When MgHg2ZnTe4 [I-42m] (temperature: 600, bands: hse06, carriers: holes, doping: 19) is calculated with r2SCAN's bands fitted to HSE06's (with spin-orbit coupling), the bandgap of the input band structure (HSE06 with SOC) is 0.95 eV. In experiments on Ca3V2O8 (R3c), the formation enthalpy is -3782.5 kJ/mol (298 K). When Ca3V2O8 [P21/c] is calculated with DFT (PBEsol), the formation energy from the elements is -2.88 eV/atom. We ran DFT (r2SCAN) on V2Mo2C3 [I4/mmm] and found that its volume per atom is 10.6 Å^3/atom. Experiment gives TeSeO4 (P1) a volume of 15.14 Å³/atom (diffraction). When TeSeO4 [Pbam] is calculated with HSE06+D3, the volume per atom is 14.7 Å^3/atom. When Cu11CoIn4S16 [P-4] is calculated with r2SCAN+rVV10, the shear elastic modulus is 23 GPa and the elastic modulus is 63 GPa. When the (10-10) AuAg4Sr surface [P-6m2] is calculated with DFT (r2SCAN), the surface energy σ is 0.83 J/m^2. When Sc2TeSe2 [Immm] is calculated with hybrid DFT (HSE06), the theoretical minimum direct band gap is 2.06 eV. We ran Boltzmann equation in r2SCAN+rVV10 on SnAs2 [Pbam] (temperature: 300) and found that its lattice thermal conductivity (κ_xx + κ_yy + κ_zz)/3 at 300 K (r2SCAN, BTE) is 6.81 W/(m K), its minimum principal component of κ_ph(300 K) from the BTE at the r²SCAN level is 1.20 W/(m K), its ratio of κ_L in the most conductive direction to that in the least conductive at 300 K (Boltzmann transport, r²SCAN) is 13.91, its mean ratio of phonon line width to phonon frequency at 300 K (DFT-BTE, r2SCAN) is 0.57 % and its coherence fraction κ_C/(κ_P + κ_C) at 300 K from r2SCAN BTE calculations is 0.96 %. We ran DFT (r2SCAN) on the (2 0 1) Bi4AsO4Te surface [Cmmm] (remark: perhaps lowered by a distortion) and found that its surface energy σ is 0.29 J/m^2. When Tc2Cr3C4 [R3m] is calculated with DFT (r2SCAN), the ρ is 7.97 g/cm^3, the energy relative to competing phases is 89 meV atom⁻¹, the crystal binding energy relative to isolated atoms is 5.88 eV/atom and the Fermi-level density of states is 0.45 per eV per atom. We ran r2SCAN+U on MnNi3Mg3O8 [R-3m] and found that its site magnetic moment (max.) is 2.66 Bohr magnetons, its magnetization is 0.24 T and its energy by which FM order is favored over the best competing order is -10 meV per magnetic atom. When GaBe2F7 [R-3] (temperature: 300, grain: 20) is calculated with DFT (r2SCAN), the lattice thermal conductivity along the c axis at 300 K (BTE, r2SCAN) is 4.11 W/(m K). We ran DFT (r2SCAN) on Au3PdMg4 [Im-3m] and found that its formation energy from the elements is -0.64 eV/atom. We ran DFT (r2SCAN) on the (10-14) PtPdOs2Zr2Hf2Sb4 surface [R3m] (remark: may be polar) and found that its surface energy σ is 1.68 J/m^2. When CaBiTe4 [P-3m1] is calculated with DFT (r2SCAN), the ρ is 6.02 g/cm^3, the energy relative to competing phases is 41 meV atom⁻¹ and the crystal binding energy relative to isolated atoms is 2.95 eV/atom. Experiment gives SiO2 (phase not stated) a thermal conductivity of 6.19 W/(m K) (in the basal plane, crystalline). When coesite (SiO2) [C2/c] (temperature: 300) is calculated with DFT (r2SCAN), the lattice thermal conductivity along the most conductive direction at 300 K (BTE, r2SCAN) is 10.38 W/(m K), the isotopically pure average lattice thermal conductivity at 300 K (r2SCAN, BTE) is 8.45 W/(m K), the proportion of heat-carrying phonon scattering due to four-phonon interactions in an r2SCAN BTE calculation at 300 K is 16.0 %, the cutoff MFP giving half of the total lattice thermal conductivity at 300 K by the BTE with the r2SCAN meta-GGA is 29.8 nm, the lattice thermal conductivity along the a axis at 300 K from the Boltzmann transport equation with r2SCAN is 9.13 W/(m K) and the b-axis κ_l at T = 300 K obtained by solving the BTE with the r²SCAN functional is 6.47 W/(m K).